Computed values

gadolinium orthovanadate (space group #125) (-2% uniaxial strain along [110]) was studied in DFT (PBEsol) (remark: without LO-TO splitting), where its maximum zone-center phonon frequency (no LO-TO splitting) equals 801 cm^-1. Experimentally, unstrained GdVO4 (I41/a) has a highest zone-centre phonon of 830 cm⁻¹ (Raman).
Hf1 P2 V3 (space group #107) was studied in PET-OMAD-S (machine-learned potential) (remark: without LO-TO splitting), where its maximum zone-center phonon frequency (no LO-TO splitting) equals 418 cm^-1.
β-divanadium pentoxide (+1.2% biaxial strain in the (001) plane) was studied in HSE06+D3(BJ) (remark: without LO-TO splitting), where its maximum zone-center phonon frequency (no LO-TO splitting) equals 1157 cm^-1. Experimentally, unstrained V2O5 (P21/m) has a highest zone-centre phonon of 1017 cm⁻¹ (powder, Raman spectroscopy).
Within r2SCAN meta-GGA, In5PAs2Sb2 (space group Imm2) (+3.6% shear strain between [100] and [001]) (remark: without LO-TO splitting) is found to have a maximum zone-center phonon frequency (no LO-TO splitting) of 307 cm^-1.
Ag1 Au1 Cu2 (space group #10) was studied in SevenNet-0 (machine-learned potential) (remark: without LO-TO splitting), where its maximum zone-center phonon frequency (no LO-TO splitting) equals 201 cm^-1.
wurtzite-kesterite CZSiS (+1.5% biaxial strain in the (001) plane, other dimensions held) was studied in DFT (PBEsol) (remark: without LO-TO splitting), where its maximum zone-center phonon frequency (no LO-TO splitting) equals 484 cm^-1.
As3 S1 Sc4 (space group #65) (+2% biaxial strain in the (001) plane, other dimensions held) was studied in PET-MAD-S 1.6 (machine-learned potential) (remark: without LO-TO splitting), where its maximum zone-center phonon frequency (no LO-TO splitting) equals 246 cm^-1.
Mn1 Pb1 Pd2 (space group #225) was studied in HSE06 hybrid DFT (remark: without LO-TO splitting), where its maximum zone-center phonon frequency (no LO-TO splitting) equals 158 cm^-1.
Within DFT (PBEsol), Y2Se3 (space group P-3m1) (remark: without LO-TO splitting) is found to have a maximum zone-center phonon frequency (no LO-TO splitting) of 206 cm^-1.
Within PET-OMat-S (machine-learned potential), C1 Hf2 N3 Ti2 (space group #25) (remark: without LO-TO splitting) is found to have a maximum zone-center phonon frequency (no LO-TO splitting) of 649 cm^-1.
Within rev-vdW-DF2, GeSiC2 (space group P-6m2) (at 3 GPa) (remark: without LO-TO splitting) is found to have a maximum zone-center phonon frequency (no LO-TO splitting) of 931 cm^-1.
Within DFT (PBEsol), Al1 Bi2 Tl1 (space group #122) (remark: without LO-TO splitting) is found to have a maximum zone-center phonon frequency (no LO-TO splitting) of 273 cm^-1.